Calculations on monoclinic Al3GaZn2O8 [Cm] (uniaxially strained by -1% along [001]) with GGA-PBE yield a volume of 10.4 Å³ per atom.
Calculations on monoclinic SnSiO4 [P21] with B3LYP yield a calculated band gap of 5.20 eV.
Calculations on Mg2CdZnS4 [P3m1] (on the lattice of Mg2CdZnSe4) with GGA-PBEsol yield an elastic Debye temperature of 304.0 K.
Calculations on tetragonal TiZrN2 [P4/mmm] ((001)-plane biaxial strain: -2.4%) with LAK yield a volume of 10.8 Å³ per atom.
Calculations on trigonal Au3RbNI [P3m1] with GGA-PBEsol yield a density of 7.984 g/cm³, a mean distance to the nearest neighbour of 2.398 Å, a lattice constant a of 5.684 Å, a lattice constant c of 6.076 Å and a mean distance from the Rb site to its 12 nearest neighbours of 3.581 Å.
With GGA-PBEsol, we obtain for orthorhombic Ag2Sr2SiGe [Pmm2] a density of states within about 0.2 eV of the Fermi level of 0.375 states/eV per atom.
With GGA-PBEsol, we obtain for tetragonal GaP (gallium phosphide) [I-4m2] a density of states within about 0.2 eV of the Fermi level of 0.337 states/eV per atom and a mean Fermi velocity of 11.84 10⁵ m/s.
Calculations on cubic BiTl2Rb [Fm-3m] with LAK yield a density of states within about 0.2 eV of the Fermi level of 0.132 states/eV per atom.
Calculations on tetragonal Ti2ZrHf2N5 [I4/mmm] ((001)-plane biaxial strain: +1.5%) with GGA-PBEsol yield a strain normal to the (001) plane of -0.622 %.
With GGA-PBEsol, we obtain for cubic GaSc3C [Pm-3m] a shear modulus (Hill average) of 91.46 GPa, a Young's modulus (Hill average) of 214.1 GPa, an elastic constant C11 of 249.5 GPa, an elastic constant C12 of 37.52 GPa, an elastic constant C44 of 82.87 GPa and a Poisson's ratio (Hill average) of 0.170.
Calculations on triclinic WO3 (tungsten trioxide) [P1] ((001)-plane biaxial strain: -2.25%) with MACE-MPA-0 (machine-learned potential) (remark: doubtful) yield a volume of 16.2 Å³ per atom. In the lab, unstrained WO3 (P21/c) shows a volume of 13.22 Å³/atom (diffraction).
With GFN1-xTB (tight binding), we obtain for W3MoS6Se2 [Imm2] (-2% biaxial strain in the (010) plane) a volume of 17.0 Å³ per atom.